Formula, Space group, System, Theory, V/N [Å³ per atom], expt.
HfO2, P42/nmc, +4.5% uniaxial strain along [001], GGA-PBEsol, 11.2, unstrained HfO2 (P21/c): volume 11.53 Å³/atom (diffraction)
Cu3GeZn2, "R-3m, no. 166", -, SG4, 13.3, -
Pb2LaS3, P-3m1, -, DFT-LDA, 25.5, -
MgZrO3 (magnesium zirconate), "R-3c, no. 167", -, HSE, 12.0, -
ordered Sn0.375Ge0.25Si0.375, "P3m1, no. 156", at 1 GPa, r²SCAN, 25.6, -
Cs2NaCaF6, Fm-3m, at 6 GPa, GGA-PBEsol, 16.0, -
Co4Si, "I4/m, no. 87", -, HSE, 11.4, -
F6LiPtRb, "P312, no. 149", -, GGA-PBEsol, 16.6, -